According to r2SCAN+D3(BJ)-ATM, rhombohedral Mg4O3S5 (R3, #146) has a volume of 14.8 Å³ per atom. At the BEEF-vdW level, tetragonal Ag3LiPd2Y6 (I4mm, #107) shows a volume of 23.7 Å³ per atom. According to r2SCAN+rVV10, Ir2CuZn (P4mm) (+0.75% uniaxial strain along [100]) has a volume of 13.3 Å³ per atom. According to r2SCAN, cubic CaGaZnZr (F-43m, #216) has a volume of 20.6 Å³ per atom. According to r2SCAN, CuAu-ordered AlAs2Ga (P-4m2, #115) has a volume of 22.8 Å³ per atom. At the Stillinger-Weber (force field) level, trigonal Cd3SeTe5Zn3 (P3m1, #156) (at 0.5 GPa) shows a volume of 29.7 Å³ per atom. At the PBEsol level, SrTi2C2 (I4/mmm) shows a volume of 16.3 Å³ per atom. In experiments on GeS2 (I-42d), the volume is 22.88 Å³/atom (diffraction). At the r2SCAN level, GeS2 (I41/amd) shows a volume of 21.1 Å³ per atom. According to PBEsol, MnAu (P4/mmm) has a volume of 15.4 Å³ per atom. According to HSE06, BaMg2Cu2 (I4/mmm) (-1.5% uniaxial strain along [001]) has a volume of 24.5 Å³ per atom. According to LDA, trigonal BeSe (P-3m1, #164) has a volume of 17.5 Å³ per atom. At the PBEsol level, trigonal GaO6ScW (P-31c, #163) shows a volume of 10.8 Å³ per atom. At the r2SCAN level, trigonal Pb2S3SeZn2 (P3m1, #156) shows a volume of 27.2 Å³ per atom. At the r2SCAN level, tetragonal Ag2MgSnTe4 (I-4, #82) (-2.4% uniaxial strain along [100]) shows a volume of 33.5 Å³ per atom. According to PBEsol, tetragonal As4Ca2GeSn (I-4, #82) has a volume of 26.6 Å³ per atom. At the HSEsol level, tetragonal AgPtW (P4/nmm, #129) (+2.4% biaxial strain in the (001) plane) shows a volume of 15.9 Å³ per atom. At the BEEF-vdW level, monoclinic F8MgNbO2V (Cm, #8) (+1.2% uniaxial strain along [100]) shows a volume of 16.0 Å³ per atom. As measured, O2SrZn (Pnma) at ambient pressure has a volume of 13.90 Å³/atom (diffraction). According to PBEsol, rhombohedral O2SrZn (R-3m, #166) (at 3 GPa) has a volume of 17.6 Å³ per atom. According to HISS, orthorhombic CdO6PtSn2 (Cmmm, #65) (at 3 GPa) has a volume of 12.1 Å³ per atom. In the lab, BaCu2Se2 (I4/mmm) shows a volume of 21.52 Å³/atom (diffraction). According to WC, BaCu2Se2 (I4/mmm) has a volume of 20.9 Å³ per atom. According to BEEF-vdW, tetragonal Ag5Y (P4/mmm, #123) has a volume of 20.6 Å³ per atom. At the LDA level, Sc3InO (Pm-3m) shows a volume of 16.3 Å³ per atom. At the MACE-MPA-0 (machine-learned potential) level, NaLi2Zr3Rh3Sn3 (Imm2) shows a volume of 17.2 Å³ per atom. According to SCAN+rVV10, rhombohedral AsCaClHg (R-3m, #166) has a volume of 24.6 Å³ per atom.